Computed values

Calculations on BaCaSn (space group P4/nmm, no. 129) with PBEsol yield a shear modulus (Hill average) of 16.42 GPa, a Young's modulus (Hill average) of 41.40 GPa, an elastic constant C11 of 53.63 GPa, an elastic constant C12 of 9.53 GPa, an elastic constant C13 of 21.00 GPa and an elastic constant C33 of 50.07 GPa. Experimentally, Ta2AlC (211 MAX phase, P63/mmc) has a Young's modulus of 292 GPa. Experimentally, Ta2AlC (P63/mmc) has a shear modulus of 121 GPa (polycrystal, experiment). Calculations on Ta2AlC (space group R-3m, no. 166) with PET-MAD-S 1.6 (machine-learned potential) yield a shear modulus (Hill average) of 102.0 GPa, a Young's modulus (Hill average) of 251.8 GPa, an elastic constant C11 of 315.4 GPa, an elastic constant C12 of 90.79 GPa, an elastic constant C13 of 95.83 GPa and an elastic constant C33 of 237.4 GPa. With PET-MAD-S 1.6 (machine-learned potential), we obtain for NaCuC2 (space group P4/mmm, no. 123) a shear modulus (Hill average) of 21.14 GPa, a Young's modulus (Hill average) of 55.05 GPa, an elastic constant C11 of 46.43 GPa, an elastic constant C12 of 15.69 GPa, an elastic constant C13 of 1.93 GPa and an elastic constant C33 of 439.6 GPa. With MACE-MPA-0 (machine-learned potential), we obtain for Pb3Ge2HgTe6 (space group C2/m, no. 12) a shear modulus (Hill average) of 16.04 GPa, a Young's modulus (Hill average) of 42.15 GPa, a Poisson's ratio (Hill average) of 0.314, a longitudinal speed of sound in a polycrystal of 2.787 km/s, a transverse speed of sound in a polycrystal of 1.453 km/s and an elastic Debye temperature of 153.2 K. With MACE-MPA-0 (machine-learned potential), we obtain for CaPb2WO6 (space group C2/m, no. 12) a shear modulus (Hill average) of 37.35 GPa, a Young's modulus (Hill average) of 100.4 GPa, a highest zone-centre vibration of the computed cell of 764.7 cm⁻¹, a Poisson's ratio (Hill average) of 0.344, a longitudinal speed of sound in a polycrystal of 4.363 km/s and a transverse speed of sound in a polycrystal of 2.129 km/s. With PBEsol, we obtain for KSrBi (space group F-43m, no. 216) a shear modulus (Hill average) of 10.62 GPa, a Young's modulus (Hill average) of 27.16 GPa, an elastic constant C11 of 37.49 GPa, an elastic constant C12 of 11.92 GPa and an elastic constant C44 of 9.38 GPa. Calculations on CoNi2 (space group I4/mmm, no. 139) with SevenNet-0 (machine-learned potential) yield a shear modulus (Hill average) of 72.78 GPa, a Young's modulus (Hill average) of 194.7 GPa, an elastic constant C11 of 316.2 GPa, an elastic constant C12 of 111.5 GPa, an elastic constant C13 of 171.3 GPa and an elastic constant C33 of 258.3 GPa. Calculations on SnPbAuCl7 (space group P1) with PET-MAD-S 1.6 (machine-learned potential) yield a shear modulus (Hill average) of 7.84 GPa, a Young's modulus (Hill average) of 19.67 GPa, a Poisson's ratio (Hill average) of 0.255, a longitudinal speed of sound in a polycrystal of 2.286 km/s, a transverse speed of sound in a polycrystal of 1.310 km/s and an elastic Debye temperature of 142.6 K. With HSE06, we obtain for Ga2GeSe (space group I-42d, no. 122) a shear modulus (Hill average) of 35.29 GPa, a Young's modulus (Hill average) of 88.05 GPa, an elastic constant C11 of 89.78 GPa, an elastic constant C12 of 44.18 GPa, an elastic constant C13 of 40.37 GPa and an elastic constant C33 of 93.90 GPa. Calculations on GaPSSe3 (space group P1) with PET-OMat-S+D3(BJ) (machine-learned potential) yield a shear modulus (Hill average) of 18.16 GPa, a Young's modulus (Hill average) of 43.83 GPa, a Poisson's ratio (Hill average) of 0.207, a longitudinal speed of sound in a polycrystal of 3.412 km/s, a transverse speed of sound in a polycrystal of 2.074 km/s and an elastic Debye temperature of 235.8 K. With PET-OMat-S (machine-learned potential), we obtain for ScAg2Al3 (space group P6/mmm, no. 191) a shear modulus (Hill average) of 49.59 GPa, a Young's modulus (Hill average) of 125.5 GPa, an elastic constant C11 of 146.1 GPa, an elastic constant C12 of 48.92 GPa, an elastic constant C13 of 59.28 GPa and an elastic constant C33 of 184.5 GPa. Calculations on Pt2Co3 (space group R-3m, no. 166) with EAM (force field) yield a shear modulus (Hill average) of 62.00 GPa, a Young's modulus (Hill average) of 169.3 GPa, an elastic constant C11 of 318.2 GPa, an elastic constant C12 of 174.3 GPa, an elastic constant C13 of 147.8 GPa and an elastic constant C33 of 309.4 GPa. Experiment gives CdSe (P63mc) a shear modulus of 15.3 GPa, a Young's modulus of 50 GPa and a Poisson's ratio of 0.37. Calculations on CdSe (space group Fm-3m, no. 225) with r2SCAN yield a shear modulus (Hill average) of 33.62 GPa, a Young's modulus (Hill average) of 87.09 GPa, an elastic constant C11 of 121.9 GPa, an elastic constant C12 of 45.43 GPa, an elastic constant C44 of 30.85 GPa and a Poisson's ratio (Hill average) of 0.295. With PET-OMAD-S (machine-learned potential), we obtain for ZrTi (space group P4/mmm) a shear modulus (Hill average) of 18.78 GPa, a Young's modulus (Hill average) of 52.64 GPa, a highest zone-centre vibration of the computed cell of 212.0 cm⁻¹, an energy of mixing from Zr and Ti in the Fm-3m structure of 24.70 meV/atom, a Poisson's ratio (Hill average) of 0.401 and a longitudinal speed of sound in a polycrystal of 4.364 km/s. Calculations on BaBi2O6 (space group P-31m) with PBEsol yield a shear modulus (Hill average) of 30.72 GPa, a Young's modulus (Hill average) of 81.08 GPa, an elastic constant C11 of 153.9 GPa, an elastic constant C12 of 83.91 GPa, an elastic constant C13 of 44.62 GPa and an elastic constant C33 of 79.61 GPa. Calculations on Sr2La2O2S3 (space group C2/m, no. 12) with MACE-MPA-0+D3(BJ) (machine-learned potential) yield a shear modulus (Hill average) of 24.96 GPa, a Young's modulus (Hill average) of 63.90 GPa, a Poisson's ratio (Hill average) of 0.280, a longitudinal speed of sound in a polycrystal of 4.301 km/s, a transverse speed of sound in a polycrystal of 2.377 km/s and an elastic Debye temperature of 272.3 K. With PBEsol, we obtain for Cs2K2OI2 (space group I4/mmm) a shear modulus (Hill average) of 5.11 GPa, a Young's modulus (Hill average) of 13.53 GPa, an elastic constant C11 of 27.42 GPa, an elastic constant C12 of 11.59 GPa and an elastic constant C13 of 4.52 GPa. Calculations on KAgZn3S3O (space group Cm, no. 8) with SevenNet-0 (machine-learned potential) (remark: doubtful: the cell is unstable against strain in DFT) yield a shear modulus (Hill average) of 15.33 GPa, a Young's modulus (Hill average) of 40.80 GPa, a Poisson's ratio (Hill average) of 0.331, a longitudinal speed of sound in a polycrystal of 3.807 km/s, a transverse speed of sound in a polycrystal of 1.915 km/s and an elastic Debye temperature of 235.2 K. Calculations on NiAgAl2 (space group Fm-3m) with PET-OMat-S (machine-learned potential) yield a shear modulus (Hill average) of 35.19 GPa, a Young's modulus (Hill average) of 96.68 GPa, an elastic constant C11 of 148.0 GPa, an elastic constant C12 of 117.5 GPa, an elastic constant C44 of 60.95 GPa and a Poisson's ratio (Hill average) of 0.374. With PET-MAD-S 1.6 (machine-learned potential), we obtain for Ag2PbSiS2Se2 (space group C2) a shear modulus (Hill average) of 12.63 GPa, a Young's modulus (Hill average) of 33.99 GPa, a Poisson's ratio (Hill average) of 0.346, a longitudinal speed of sound in a polycrystal of 3.028 km/s, a transverse speed of sound in a polycrystal of 1.469 km/s and an elastic Debye temperature of 170.7 K. With PET-OMat-S (machine-learned potential), we obtain for Ru2TiAl3 (space group Amm2, no. 38) a shear modulus (Hill average) of 75.17 GPa, a Young's modulus (Hill average) of 193.9 GPa, a highest zone-centre vibration of the computed cell of 390.6 cm⁻¹, an energy of mixing from RuAl2 and RuTi2 in the I4/mmm structure of 36.26 meV/atom, a Poisson's ratio (Hill average) of 0.289 and a longitudinal speed of sound in a polycrystal of 6.342 km/s. Calculations on KLiTe (space group P-6m2, no. 187) with PET-MAD-S 1.6+D3(BJ) (machine-learned potential) yield a shear modulus (Hill average) of 15.08 GPa, a Young's modulus (Hill average) of 36.29 GPa, an elastic constant C11 of 52.31 GPa, an elastic constant C12 of 13.55 GPa, an elastic constant C13 of 5.33 GPa and an elastic constant C33 of 35.54 GPa. Calculations on BaSrCa2P2O (space group I4mm, no. 107) with MACE-MPA-0 (machine-learned potential) yield a shear modulus (Hill average) of 33.00 GPa, a Young's modulus (Hill average) of 82.35 GPa, an elastic constant C11 of 101.9 GPa, an elastic constant C12 of 34.39 GPa, an elastic constant C13 of 27.79 GPa and an elastic constant C33 of 105.6 GPa. Calculations on Ba2Nb2Se2OF2 (space group I4/mmm, no. 139) with PBEsol yield a shear modulus (Hill average) of 43.58 GPa, a Young's modulus (Hill average) of 111.5 GPa, an elastic constant C11 of 212.1 GPa, an elastic constant C12 of 61.88 GPa, an elastic constant C13 of 46.13 GPa and an elastic constant C33 of 92.75 GPa. With PET-OMat-S (machine-learned potential), we obtain for MnCoNi10 (space group C2/m) a shear modulus (Hill average) of 92.49 GPa, a Young's modulus (Hill average) of 237.8 GPa, a highest zone-centre vibration of the computed cell of 298.6 cm⁻¹, an energy of mixing from MnNi5 and CoNi5 in the Cmmm structure of -1.296 meV/atom, a Poisson's ratio (Hill average) of 0.285 and a longitudinal speed of sound in a polycrystal of 5.895 km/s. Calculations on WRuNi2 (space group P4/mmm) with PET-OMat-S (machine-learned potential) yield a shear modulus (Hill average) of 108.2 GPa, a Young's modulus (Hill average) of 283.4 GPa, an elastic constant C11 of 353.0 GPa, an elastic constant C12 of 233.6 GPa, an elastic constant C13 of 181.7 GPa and an elastic constant C33 of 338.0 GPa. With PBEsol, we obtain for NaFeO6Cl (space group P312, no. 149) a shear modulus (Hill average) of 38.97 GPa, a Young's modulus (Hill average) of 99.23 GPa, an elastic constant C11 of 250.8 GPa, an elastic constant C12 of 105.7 GPa, an elastic constant C13 of 19.75 GPa and an elastic constant C33 of 59.17 GPa. With PET-OMAD-S (machine-learned potential), we obtain for Mg3MoP4 (space group Pmn2_1, no. 31) a shear modulus (Hill average) of 9.36 GPa, a Young's modulus (Hill average) of 26.65 GPa, a Poisson's ratio (Hill average) of 0.423, a longitudinal speed of sound in a polycrystal of 5.208 km/s, a transverse speed of sound in a polycrystal of 1.901 km/s and an elastic Debye temperature of 224.5 K. Calculations on CsRb3TlBr5 (space group P1) with HSE06 yield a shear modulus (Hill average) of 6.11 GPa, a Young's modulus (Hill average) of 15.67 GPa, a highest zone-centre vibration of the computed cell of 96.69 cm⁻¹, an energy of mixing from Cs4TlBr5 and Rb4TlBr5 in the I4 structure of 3.495 meV/atom, a Poisson's ratio (Hill average) of 0.282 and a longitudinal speed of sound in a polycrystal of 2.295 km/s. Calculations on AgCuScAlS4 (space group I-4, no. 82) with PET-OMAD-S (machine-learned potential) yield a shear modulus (Hill average) of 17.34 GPa, a Young's modulus (Hill average) of 48.35 GPa, a highest zone-centre vibration of the computed cell of 417.6 cm⁻¹, an energy of mixing from AgCuAl2S4 and AgCuSc2S4 in the I-42m structure of -7.512 meV/atom and a Poisson's ratio (Hill average) of 0.394. Calculations on Pb4SeS2Te (space group Cmmm, no. 65) with LDA yield a shear modulus (Hill average) of 33.83 GPa, a Young's modulus (Hill average) of 85.15 GPa, a highest zone-centre vibration of the computed cell of 196.5 cm⁻¹, a Poisson's ratio (Hill average) of 0.259, a longitudinal speed of sound in a polycrystal of 3.511 km/s and a transverse speed of sound in a polycrystal of 2.004 km/s. With PBEsol, we obtain for BaSr3Ca4Sb4 (space group Amm2, no. 38) a shear modulus (Hill average) of 24.23 GPa, a Young's modulus (Hill average) of 58.73 GPa, a highest zone-centre vibration of the computed cell of 227.3 cm⁻¹, an energy of mixing from SrCaSb and BaCaSb in the I4/mmm structure of 4.249 meV/atom, a Poisson's ratio (Hill average) of 0.212 and a longitudinal speed of sound in a polycrystal of 3.945 km/s.